Computed values

[LDA (VWN)+SOC] InRh2Ti (#123): density of states within about 0.2 eV of the Fermi level = 0.769 states/eV per atom, mean Fermi velocity = 2.697 10⁵ m/s
[LDA+SOC] PdBa2Ge (#38): density of states within about 0.2 eV of the Fermi level = 0.559 states/eV per atom, mean Fermi velocity = 3.093 10⁵ m/s
[PET-MAD-S 1.6 (machine-learned potential)] AgPtZn2 (#123): volume = 15.0 Å³/atom
[optPBE-vdW] GaInO3 II, (11-20) in-plane biaxial strain of -0.8%: volume = 12.0 Å³/atom; vs expt.: unstrained GaInO3 (P63/mmc): volume 11.42 Å³/atom (diffraction)